{"compound": "GaZr3N2", "space_group": "P63/mmc, hexagonal", "method": "phonons alone in r²SCAN, at 300 K", "electronic mean free path ℓ at room temperature from r²SCAN, with any spin–orbit coupling correction included [nm]": 3.3, "ρ_ph(300 K) [μΩ-cm]": 67.59}
{"compound": "Ti2AlC", "space_group": "P63/mmc", "method": "phonons alone in r²SCAN, at 300 K", "electronic mean free path ℓ at room temperature from r²SCAN, with any spin–orbit coupling correction included [nm]": 11.0, "phonon contribution to the electrical resistivity at room temperature at the r2SCAN level, with any spin-orbit coupling (SOC) correction included [μΩ-cm]": 16.83}
{"compound": "Hf3C2N", "space_group": "P-3m1", "method": "the Boltzmann equation for a metal (on r²SCAN's electron-phonon coupling, with PBEsol's spin-orbit correction)", "electronic mean free path ℓ at room temperature from r²SCAN, with any spin–orbit coupling correction included [nm]": 13.8, "ρ_ph(300 K) [μΩ-cm]": 13.12, "r2SCAN resistivity of a square wire of width 8 nm at room temperature, including any spin-orbit correction [μΩ-cm]": 27.1, "Drude relaxation time at room temperature (r2SCAN, with any spin-orbit correction) [fs]": 13.8, "maximum-to-minimum directional resistivity ratio from r2SCAN with any spin-orbit coupling correction": 2.07, "minimum over directions of the phonon-limited resistivity ρ at room temperature (r2SCAN, with SOC correction if any) [μΩ-cm]": 10.86}
{"compound": "Ti5Ge3", "space_group": "P63/mcm, hexagonal", "method": "phonons alone in r²SCAN, at 300 K", "electronic mean free path ℓ at room temperature from r²SCAN, with any spin–orbit coupling correction included [nm]": 4.4, "phonon contribution to the electrical resistivity at room temperature at the r2SCAN level, with any spin-orbit coupling (SOC) correction included [μΩ-cm]": 56.16}
{"compound": "Y5Si3", "space_group": "P63/mcm", "method": "phonons alone in r²SCAN, at 300 K", "electronic mean free path ℓ at room temperature from r²SCAN, with any spin–orbit coupling correction included [nm]": 3.4, "ρ_ph(300 K) [μΩ-cm]": 132.13, "measured": "resistivity = 102 μΩ cm (293 K)"}
{"compound": "CoNi2Ga2Ge", "space_group": "Ama2, orthorhombic", "method": "phonons alone in r²SCAN, at 300 K", "electronic mean free path ℓ at room temperature from r²SCAN, with any spin–orbit coupling correction included [nm]": 12.1, "phonon contribution to the electrical resistivity at room temperature at the r2SCAN level, with any spin-orbit coupling (SOC) correction included [μΩ-cm]": 13.05}
{"compound": "Ba4Nb3O10", "space_group": "I4/mmm, tetragonal", "method": "phonons alone in r²SCAN, at 300 K", "electronic mean free path ℓ at room temperature from r²SCAN, with any spin–orbit coupling correction included [nm]": 10.8, "phonon contribution to the electrical resistivity at room temperature at the r2SCAN level, with any spin-orbit coupling (SOC) correction included [μΩ-cm]": 20.18}
{"compound": "Ti2NbB6", "space_group": "R-3m, rhombohedral", "method": "phonons alone in r²SCAN, at 300 K", "electronic mean free path ℓ at room temperature from r²SCAN, with any spin–orbit coupling correction included [nm]": 18.3, "phonon contribution to the electrical resistivity at room temperature at the r2SCAN level, with any spin-orbit coupling (SOC) correction included [μΩ-cm]": 5.77}
{"compound": "Sc5N4", "space_group": "R-3m, rhombohedral", "method": "phonons alone in r²SCAN, at 300 K", "electronic mean free path ℓ at room temperature from r²SCAN, with any spin–orbit coupling correction included [nm]": 10.3, "ρ_ph(300 K) [μΩ-cm]": 36.97}
{"compound": "Cu7Zn2Al", "space_group": "Cmmm", "method": "phonons alone in r²SCAN, at 300 K", "electronic mean free path ℓ at room temperature from r²SCAN, with any spin–orbit coupling correction included [nm]": 20.6, "ρ_ph(300 K) [μΩ-cm]": 4.15}
{"compound": "Ni3BeZn2", "space_group": "P4/mmm", "method": "phonons alone in r²SCAN, at 300 K", "electronic mean free path ℓ at room temperature from r²SCAN, with any spin–orbit coupling correction included [nm]": 23.1, "phonon contribution to the electrical resistivity at room temperature at the r2SCAN level, with any spin-orbit coupling (SOC) correction included [μΩ-cm]": 5.09}
{"compound": "Ti5Be2B8", "space_group": "Cmmm", "method": "phonons alone in r²SCAN, at 300 K", "electronic mean free path ℓ at room temperature from r²SCAN, with any spin–orbit coupling correction included [nm]": 14.1, "ρ_ph(300 K) [μΩ-cm]": 11.53}
{"compound": "Be16BC7", "space_group": "P4/mmm", "method": "phonons alone in r²SCAN, at 300 K", "electronic mean free path ℓ at room temperature from r²SCAN, with any spin–orbit coupling correction included [nm]": 10.4, "ρ_ph(300 K) [μΩ-cm]": 48.02}
{"compound": "scandium(II) oxide", "space_group": "Pmmn, orthorhombic", "method": "phonons alone in r²SCAN, at 300 K", "electronic mean free path ℓ at room temperature from r²SCAN, with any spin–orbit coupling correction included [nm]": 8.7, "ρ_ph(300 K) [μΩ-cm]": 41.00}
{"compound": "WMo2Tc3Al", "space_group": "P4/mmm, tetragonal", "method": "the Boltzmann equation for a metal (on r²SCAN's electron-phonon coupling, with PBEsol's spin-orbit correction)", "electronic mean free path ℓ at room temperature from r²SCAN, with any spin–orbit coupling correction included [nm]": 17.2, "phonon contribution to the electrical resistivity at room temperature at the r2SCAN level, with any spin-orbit coupling (SOC) correction included [μΩ-cm]": 20.77, "r2SCAN resistivity of a square wire of width 8 nm at room temperature, including any spin-orbit correction [μΩ-cm]": 29.3, "Drude relaxation time at room temperature (r2SCAN, with any spin-orbit correction) [fs]": 18.5, "ratio of the largest to the smallest principal resistivity": 7.71, "smallest principal value of the phonon-limited resistivity tensor at room temperature [μΩ-cm]": 14.74}
{"compound": "NiSc4N3", "space_group": "P4/mmm", "method": "phonons alone in r²SCAN, at 300 K", "electronic mean free path ℓ at room temperature from r²SCAN, with any spin–orbit coupling correction included [nm]": 14.2, "phonon contribution to the electrical resistivity at room temperature at the r2SCAN level, with any spin-orbit coupling (SOC) correction included [μΩ-cm]": 17.48}
{"compound": "Ca7YPd8", "space_group": "Pmm2, orthorhombic", "method": "phonons alone in r²SCAN, at 300 K", "electronic mean free path ℓ at room temperature from r²SCAN, with any spin–orbit coupling correction included [nm]": 27.6, "phonon contribution to the electrical resistivity at room temperature at the r2SCAN level, with any spin-orbit coupling (SOC) correction included [μΩ-cm]": 13.64}
{"compound": "Sc5Bi4Te", "space_group": "I4/m, tetragonal", "method": "the Boltzmann equation for a metal (on r²SCAN's electron-phonon coupling, with PBEsol's spin-orbit correction)", "electronic mean free path ℓ at room temperature from r²SCAN, with any spin–orbit coupling correction included [nm]": 11.1, "phonon contribution to the electrical resistivity at room temperature at the r2SCAN level, with any spin-orbit coupling (SOC) correction included [μΩ-cm]": 27.48, "r2SCAN resistivity of a square wire of width 8 nm at room temperature, including any spin-orbit correction [μΩ-cm]": 47.9, "Drude relaxation time at room temperature (r2SCAN, with any spin-orbit correction) [fs]": 20.6, "ratio of the largest to the smallest principal resistivity": 1.04, "smallest principal value of the phonon-limited resistivity tensor at room temperature [μΩ-cm]": 27.17}
{"compound": "Nb3B2", "space_group": "P4/mbm, tetragonal", "method": "phonons alone in r²SCAN, at 300 K", "electronic mean free path ℓ at room temperature from r²SCAN, with any spin–orbit coupling correction included [nm]": 17.5, "ρ_ph(300 K) [μΩ-cm]": 8.96, "measured": "resistivity = 45 μΩ cm (300 K)"}
{"compound": "Nb3GaC", "space_group": "Cmcm, orthorhombic", "method": "phonons alone in r²SCAN, at 300 K", "electronic mean free path ℓ at room temperature from r²SCAN, with any spin–orbit coupling correction included [nm]": 4.2, "ρ_ph(300 K) [μΩ-cm]": 49.01}
{"compound": "TaMo2", "space_group": "P4/mmm, tetragonal", "method": "the Boltzmann equation for a metal (on r²SCAN's electron-phonon coupling, with PBEsol's spin-orbit correction)", "electronic mean free path ℓ at room temperature from r²SCAN, with any spin–orbit coupling correction included [nm]": 19.2, "ρ_ph(300 K) [μΩ-cm]": 5.13, "r2SCAN resistivity of a square wire of width 8 nm at room temperature, including any spin-orbit correction [μΩ-cm]": 16.4, "Drude relaxation time at room temperature (r2SCAN, with any spin-orbit correction) [fs]": 21.0, "maximum-to-minimum directional resistivity ratio from r2SCAN with any spin-orbit coupling correction": 1.24, "minimum over directions of the phonon-limited resistivity ρ at room temperature (r2SCAN, with SOC correction if any) [μΩ-cm]": 4.80}
{"compound": "Ag2Al7", "space_group": "P-31m, trigonal", "method": "phonons alone in r²SCAN, at 300 K", "electronic mean free path ℓ at room temperature from r²SCAN, with any spin–orbit coupling correction included [nm]": 13.8, "phonon contribution to the electrical resistivity at room temperature at the r2SCAN level, with any spin-orbit coupling (SOC) correction included [μΩ-cm]": 6.66}
{"compound": "Hf2Nb2C3", "space_group": "C2/m", "method": "the Boltzmann equation for a metal (on r²SCAN's electron-phonon coupling, with PBEsol's spin-orbit correction)", "electronic mean free path ℓ at room temperature from r²SCAN, with any spin–orbit coupling correction included [nm]": 8.9, "ρ_ph(300 K) [μΩ-cm]": 22.05, "r2SCAN resistivity of a square wire of width 8 nm at room temperature, including any spin-orbit correction [μΩ-cm]": 31.2, "Drude relaxation time at room temperature (r2SCAN, with any spin-orbit correction) [fs]": 16.1, "maximum-to-minimum directional resistivity ratio from r2SCAN with any spin-orbit coupling correction": 2.11, "minimum over directions of the phonon-limited resistivity ρ at room temperature (r2SCAN, with SOC correction if any) [μΩ-cm]": 15.33}
{"compound": "Nb5TcNi2B6", "space_group": "Cm", "method": "phonons alone in r²SCAN, at 300 K", "electronic mean free path ℓ at room temperature from r²SCAN, with any spin–orbit coupling correction included [nm]": 3.9, "ρ_ph(300 K) [μΩ-cm]": 70.96}
{"compound": "Ti3Mo4C7", "space_group": "R3m, rhombohedral", "method": "phonons alone in r²SCAN, at 300 K", "electronic mean free path ℓ at room temperature from r²SCAN, with any spin–orbit coupling correction included [nm]": 16.2, "ρ_ph(300 K) [μΩ-cm]": 30.59}
{"compound": "B1 scandium monosulphide", "method": "phonons alone in r²SCAN, at 300 K", "electronic mean free path ℓ at room temperature from r²SCAN, with any spin–orbit coupling correction included [nm]": 2.8, "ρ_ph(300 K) [μΩ-cm]": 31.75, "measured": "resistivity = 20 μΩ cm (300 K)"}
{"compound": "Zr3BeB5", "space_group": "Amm2, orthorhombic", "method": "phonons alone in r²SCAN, at 300 K", "electronic mean free path ℓ at room temperature from r²SCAN, with any spin–orbit coupling correction included [nm]": 17.8, "phonon contribution to the electrical resistivity at room temperature at the r2SCAN level, with any spin-orbit coupling (SOC) correction included [μΩ-cm]": 9.46}
{"compound": "chromium tetraboride", "space_group": "Pnnm, orthorhombic", "method": "phonons alone in r²SCAN, at 300 K", "electronic mean free path ℓ at room temperature from r²SCAN, with any spin–orbit coupling correction included [nm]": 31.8, "phonon contribution to the electrical resistivity at room temperature at the r2SCAN level, with any spin-orbit coupling (SOC) correction included [μΩ-cm]": 15.88}
{"compound": "Sc5Si2S3", "space_group": "Pmmn", "method": "phonons alone in r²SCAN, at 300 K", "electronic mean free path ℓ at room temperature from r²SCAN, with any spin–orbit coupling correction included [nm]": 3.9, "ρ_ph(300 K) [μΩ-cm]": 51.94}